DFT results

- monoclinic ScSbSTe₂ (Cm): PBE+D3(BJ) V/N 27 Å3/atom
- trigonal TaNb₂WC₂ (P3m1), neutral carbon vacancy (V_C) (next to 3 Nb and 3 W), 24-atom cell, from the pure elements: GGA-PBE formation energy E_f 2.6 eV
- monoclinic Pb₃Sn₂S₄Se (Cm), neutral lead vacancy (V_Pb) (site 3 of 3), 30-atom cell, from the pure elements: PW91 formation energy E_f 1.6 eV
- rhombohedral TiMnPd₂Sb₂ (R3m): LDA unit cell dimension a 4.303 Å, lattice parameter c 21.21 Å
- rhombohedral VCo₂Ni (R3̄m): LAK (remark: doubtful) D(E) averaged from about 0.4 eV below to about 0.4 eV above EF 0.603 states/eV per atom, spin polarisation in the vicinity of the Fermi level -44.10 %, highest spin moment of any atom 1.388 μB
- hexagonal CaHCl (P6₃/mmc), sulfur dopant on a chlorine site (S_Cl), 1 in 8: GGA-PBE unit cell dimension a 3.880 Å, lattice parameter c 7.970 Å, ⟨dNN⟩ (dopant site, 12-fold coordination) 2.964 Å, per-atom volume change ΔV/V0 -0.826 %
- tetragonal WRuN (P4/nmm), neutral tungsten vacancy (V_W), 24-atom cell, from the pure elements: revTPSS (remark: doubtful: it includes the strain energy of another functional's geometry) formation energy E_f -0.3 eV
- monoclinic Ta₂NbAl₉ (C2/m), neutral tantalum vacancy (V_Ta), 36-atom cell, from the pure elements: PET-OMat-S (machine-learned potential) formation energy E_f 2.0 eV
- ferroelectric LiTaO3 (R3c), Pb substituting for Li, 1 in 8: SCAN (remark: doubtful) M_tot per cell 0.253 μB, highest spin moment of any atom 0.060 μB
- Fe (Fm-3m), (111) surface, 7.9 Å film: GGA-PBE (remark: doubtful: it includes the strain energy of another functional's geometry) surface energy per unit area 2.8 J m-2 [measured: Fe (phase not stated): mean surface energy 2 J/m² (high temperature, creep of wires)]
- triclinic Mg₄SnSiGe₂O₁₂ (P1): GGA-PBEsol average electron effective mass 0.28 m_0
- monoclinic AlGa₃As₄ (Cm): LDA V/N 22 Å3/atom
- ZrZn (Pmma): GGA-PBEsol V/N 18 Å3/atom [measured: ZrZn (Pm-3m): volume 18.56 Å³/atom (diffraction)]
- wurtzite ZnS (P6₃mc): GGA-PBEsol V/N 19 Å3/atom [measured: volume 19.81 Å³/atom (diffraction)]
- monoclinic BaScO₂I (C2/c), tellurium dopant on an iodine site (Te_I), 1 in 6: GGA-PBE (remark: doubtful: it includes the strain energy of another functional's geometry) substitution energy E_sub 2.2 eV
- monoclinic MnFeP₂S₆ (C2), two-dimensional structure, 1 layer: MACE-MPA-0 (machine-learned potential) (remark: doubtful: it includes the strain energy of another functional's geometry) heat of formation -0.3 eV atom⁻¹
- hexagonal LaPtIn (P6̄2m): r²SCAN V/N 24 Å3/atom
- trigonal Ge₃SSeTe (P3m1): LAK theoretical largest energy gap near the Fermi level 0.460 eV, theoretical electronic gap between occupied and empty levels 0.460 eV
- CoAl (P-6m2), (11-20) surface, 4.1 Å film: MEAM (force field) surface energy per unit area 1.9 J m-2
- CSi3 (R3m): PBE+D3 D(E) averaged from about 0.2 eV below to about 0.2 eV above EF 0.187 states/eV per atom, average Fermi velocity 6.381 10⁵ m/s
- tetragonal Pb₄Al₂TaNbO₁₂ (I4/mmm): GGA-PBEsol hole effective mass (harmonic mean over directions) 0.451 m_0, energy relative to the composition-weighted average of Pb₂AlTaO₆ and Pb₂AlNbO₆ in their P4/mmm forms 0.128 meV per atom
- Ga3NO3 (P63/m), (0001) surface, 4.7 Å film: HSE06@PBE ionization potential 6.4 eV
- CsW3O9 (P6/mmm), neutral O vacancy (4-fold site), 26-atom cell, from the pure elements: GGA-PBE (remark: doubtful: it includes the strain energy of another functional's geometry) formation energy E_f 5.0 eV
- orthorhombic FePtPdNi (Pmmm), gallium dopant on an iron site (Ga_Fe), 25% Ga: GGA-PBE D(E) averaged from about 0.4 eV below to about 0.4 eV above EF 0.790 states/eV per atom, spin polarisation in the vicinity of the Fermi level -44.54 %, M_tot per cell 14.49 μB, highest spin moment of any atom 3.116 μB
- NiPt (P-6m2), (11-20) surface, 9.4 Å film: vdW-DF-cx D(E) averaged from about 0.2 eV below to about 0.2 eV above EF 1.645 states/eV per atom, spin polarisation in the vicinity of the Fermi level -59.37 %, highest spin moment of any atom 0.795 μB
- PtPdSi (I-4m2): GGA-PBE D(E) averaged from about 0.4 eV below to about 0.4 eV above EF 0.393 states/eV per atom
- orthorhombic SnSi₂Ge₃ (Pmn2₁), (100) face, 8.1 Å film, hydrogen-capped: GGA-PBEsol surface energy referenced to the bulk and molecular H₂ 0.265 J m-2
- triclinic KIO3 (P1): revTPSS theoretical largest energy gap near the Fermi level 2.899 eV, theoretical electronic gap between occupied and empty levels 2.899 eV [measured: optical gap 4.02 eV (single crystal, 298 K, optical absorption edge)]
- triclinic HfTiCl₈ (P1̄): PBE+D3(BJ) theoretical electronic band gap 2.4 eV
- hexagonal MoSiC₂ (P6₃mc), nitrogen dopant on a carbon site (N_C) (next to 3 Mo and 1 Si), 1 in 16: GGA-PBE substitution energy E_sub -1.5 eV
- monoclinic Ga₆P₅N (Cm), zinc dopant on a gallium site (Zn_Ga) (site 2 of 4), 1 in 18: r²SCAN+rVV10 substitution energy E_sub 0.7 eV
- HfSi, (001) slab, about 8 Å thick, with Pd for the outermost Hf: GGA-PBE vacuum work function 4.8 eV